Computed values

Crystal & Space group & System & Theory & Remark & E$_{form}$ [eV per atom] & experiment \\
\hline
KBiHf$_{2}$O$_{6}$ & No. 123 & - & LAK & doubtful: it includes the strain energy of another functional's geometry & -2.94 & - \\
Cd7SnS4Se4 & Cmmm & - & MACE-MPA-0 (machine-learned potential) & - & -0.48 & - \\
SrCaRh$_{3}$O$_{8}$ & No. 160 & - & revPBE & doubtful: it includes the strain energy of another functional's geometry & -1.48 & - \\
AgIn & P4/mmm & started as P4/mmm & optB88-vdW & - & 0.04 & - \\
Ta6WSi7 & C2/m & - & DFT (PBEsol) & - & -0.16 & - \\
RuNiGe2 & P21 & - & r2SCAN meta-GGA & doubtful: it includes the strain energy of another functional's geometry & -0.24 & - \\
CrSnO$_{4}$ & No. 14 & - & PBE+U & - & -1.70 & - \\
InBeN & No. 14 & - & r2SCAN+D4 & - & -0.50 & - \\
Cr$_{4}$GaInC$_{2}$ & No. 187 & - & DFT-LDA & - & -0.11 & - \\
K$_{5}$Sr$_{2}$Bi$_{3}$ & No. 139 & - & r2SCAN+rVV10 & doubtful: it includes the strain energy of another functional's geometry & -0.69 & - \\
Mo$_{6}$PbSe$_{4}$S$_{4}$ & No. 2 & - & r2SCAN meta-GGA & doubtful: it includes the strain energy of another functional's geometry & -0.72 & - \\
PtPd$_{2}$Ni$_{5}$Si$_{8}$ & No. 6 & - & DFT (PBEsol) & - & -0.60 & - \\
zinc-blende Si$_{0.5}$Sn$_{0.5}$ & - & - & r2SCAN meta-GGA & doubtful: it includes the strain energy of another functional's geometry & 0.15 & - \\
Sr2PbSnF8 & P4mm & - & PBE+D3 & doubtful: it includes the strain energy of another functional's geometry & -3.09 & - \\
MgCu2-type ZrFe$_{2}$ & - & - & RPBE & doubtful: it includes the strain energy of another functional's geometry & -0.25 & formation enthalpy -75 kJ/mol (give or take 0.021, at 298 K, from a review of thermodynamic studies) \\
Pb$_{2}$RuNbO$_{6}$ & No. 124 & - & DFT-LDA & doubtful: it includes the strain energy of another functional's geometry & -1.87 & - \\
AlB$_{4}$N$_{3}$P$_{2}$ & No. 8 & - & DFT (PBE) & doubtful: it includes the strain energy of another functional's geometry & -0.56 & - \\
Ni$_{2}$PI & No. 31 & - & SCAN & doubtful: it includes the strain energy of another functional's geometry & -0.14 & - \\
Ta$_{3}$Ge & No. 221 & - & PET-OMat-S (machine-learned potential) & - & -0.06 & - \\
Na$_{2}$AgBiSb$_{2}$ & No. 115 & - & PET-MAD-S 1.6 (machine-learned potential) & doubtful: it relaxed to a cell whose proportions differ from the given one's by over 8% & -0.19 & - \\
InLiO & No. 12 & - & DFT-LDA & doubtful: it includes the strain energy of another functional's geometry & -1.27 & - \\
TiPd & R-3m & - & r2SCAN meta-GGA & - & -0.36 & - \\
TiSnS$_{4}$ & No. 65 & - & r2SCAN meta-GGA & doubtful: it includes the strain energy of another functional's geometry & -0.84 & - \\
BaYSiH & P-6m2 & - & MS2 & doubtful: it includes the strain energy of another functional's geometry & -0.50 & - \\